First-principles data

Task: estimate the CHGNet 0.3.0+D3(BJ) (machine-learned potential) result for Ga4TeSe2S [R3m, No. 160] (biaxial ε_∥ = -1.2%, (0001) plane).
Answer: energy relative to the unstrained cell 1.867 meV/atom and mean in-plane stress, positive in tension -0.986 GPa

Task: estimate the DFT-PBEsol result for Cu2SeSO8 [Amm2, No. 38] (-3% equibiaxial strain in (001), other strain components zero).
Answer: largest spin moment on one atom 0.648 μB, energy relative to the unstrained cell 14.13 meV/atom and mean in-plane stress, positive in tension -6.497 GPa

Task: estimate the MACE-MPA-0 (machine-learned potential) result for KNaVF6 [F-43m, No. 216] (biaxial ε_∥ = +1%, (001) plane).
Answer: energy relative to the unstrained cell 0.596 meV/atom and mean in-plane stress, positive in tension 0.549 GPa

Task: estimate the DFT-PBE result for AlB3As4 [Pmm2, No. 25] (remark: doubtful: it includes the strain energy of another functional's geometry).
Answer: formation energy 0.4 eV/atom

Task: estimate the DFT-r2SCAN result for ZrV5CN5 [P3m1] (+1% biaxial strain in the (0001) plane).
Answer: volume 9 Å³/atom

Q: What does DFT-PBE give for NaBiO2 [R-3m] (remark: without LO-TO splitting)?
A: The highest zone-center phonon is 394 cm-1.

Task: estimate the PET-OMat-S (machine-learned potential) result for InGaMgO4 [R3m, No. 160] (biaxial ε_∥ = -3%, (0001) plane).
Answer: energy relative to the unstrained cell 18.56 meV/atom and mean in-plane stress, positive in tension -8.536 GPa

Task: estimate the DFT-PBE result for V3Re2C [P4132, No. 213].
Answer: formation energy -0.2 eV/atom

Experimentally, GaSe (P-6m2) has a volume of 24.14 Å³/atom (diffraction).
Task: estimate the DFT (LDA) result for GaSe [P63/mmc] (started as wurtzite).
Answer: volume 24 Å³/atom

Q: What does MACE-MPA-0+D3(BJ) (machine-learned potential) give for ZrTiS2Se2 [P3m1, No. 156] (biaxial ε_∥ = -3%, (0001) plane)?
A: The lowest optical phonon at the zone centre (negative if imaginary) is 31.84 cm⁻¹.

Task: estimate the DFT (LDA) result for ordered Si0.5Ge0.5 [P3m1, No. 156] (+3.6% strain applied along the [11-20] axis).
Answer: volume 21 Å³/atom

As measured, BaSi2 (orthorhombic BaSi2 type, Pnma) has a density of 3.54 g/cm³.
Task: estimate the DFT-PBE result for barium disilicide (BaSi2) [I41/amd, No. 141].
Answer: density 4.161 g/cm³, mean distance to the nearest neighbour 2.674 Å, lattice constant a 4.668 Å, lattice constant c 14.17 Å and mean distance from the Ba site to its 12 nearest neighbours 3.444 Å

Q: What does LAK give for CrZr4NbN6 [P-3m1, No. 164]?
A: The density of states within about 0.4 eV of the Fermi level is 0.311 states/eV per atom, the spin polarisation near the Fermi level is -4.95 % and the largest spin moment on one atom is 2.386 μB.

Q: What does DFT-PBEsol give for CdZnSeTe [Pmm2, No. 25] (biaxial ε_∥ = -2.4%, (100) plane)?
A: The energy relative to the unstrained cell is 9.291 meV/atom and the mean in-plane stress, positive in tension is -2.155 GPa.

Task: estimate the PET-OMAD-S (machine-learned potential) result for strontium subnitride (Sr2N) [R-3m, No. 166] (ε = +2.4% along [0001], all other strain components zero).
Answer: lowest optical phonon at the zone centre (negative if imaginary) 101.2 cm⁻¹

Q: What does SCAN give for ordered Hf0.5Zr0.5O2 [Pc, No. 7]?
A: The hole mass (harmonic mean over directions) is 1.820 m_e.

Q: What does MEAM (force field) give for B2 FeCo?
A: The longitudinal speed of sound in a polycrystal is 6.321 km/s, the transverse speed of sound in a polycrystal is 3.191 km/s and the elastic Debye temperature is 469.5 K.

Task: estimate the DFT-PBEsol result for SnWO5 [Pm, No. 6] (biaxial ε_∥ = +0.5%, (001) plane).
Answer: energy relative to the unstrained cell 0.400 meV/atom and mean in-plane stress, positive in tension 1.298 GPa

Task: estimate the DFT-PBEsol result for Al5PAs2Sb2 [R3m, No. 160] (in the Ga5PAs2Sb2 lattice).
Answer: hole mass (harmonic mean over directions) 0.235 m_e

Task: estimate the rev-vdW-DF2 result for TaHf3Se2Te6 [P3m1, No. 156].
Answer: density of states within about 0.4 eV of the Fermi level 0.494 states/eV per atom

Q: What does PBE+D3(BJ) give for Sb2STe2 [R3m, No. 160] (biaxial ε_∥ = +0.75%, (0001) plane)?
A: The lattice constant a is 4.176 Å, the lattice constant c is 28.43 Å, the density is 6.158 g/cm³, the mean distance to the nearest neighbour is 2.906 Å, the shortest distance from Sb to its first shell of neighbours is 2.740 Å and the longest distance from Sb to its first shell of neighbours is 3.192 Å.

Q: What does PW91 give for Mn3Co3Ge2 [Amm2, No. 38]?
A: The magnetic moment is 1.0 μB/atom.

In experiments on unstrained SrZn2Ge2 (I4/mmm), a = 4.37, c = 10.61 Å.
Task: estimate the DFT-r2SCAN result for SrZn2Ge2 [I4/mmm, No. 139] (+1% strain applied along the [100] axis).
Answer: lattice constant c 10.50 Å, density 5.931 g/cm³, mean distance to the nearest neighbour 2.717 Å, shortest distance from Zn to its first shell of neighbours 2.577 Å, longest distance from Zn to its first shell of neighbours 2.596 Å and mean transverse strain -0.259 %

When ZrFe2 (Fd-3m) is measured, the volume is 14.83 Å³/atom (diffraction).
Q: What does DFT-PBE give for C15 ZrFe2 [Fd-3m]?
A: The volume is 15 Å³/atom.